First-principles data

compound  symmetry  system  measured  theory  remark  ω_max(Γ) [1/cm]
tetragonal Ta3MoW4  P4/mmm  -  -  HSE06  without LO-TO splitting  265
hexagonal BN  P-6m2  at a pressure of 3 GPa  BN (hexagonal, AA' stacking, P63/mmc) at ambient pressure: highest zone-centre phonon 1367 cm⁻¹ (infrared spectroscopy)  rev-vdW-DF2  without LO-TO splitting  1367
trigonal FrK2F3  P-3m1  +2.4% [0001] uniaxial strain  -  PBEsol  without LO-TO splitting  268
hexagonal La2InCuSi2  P-6m2  -  -  MACE-MPA-0 (machine-learned potential)  without LO-TO splitting  354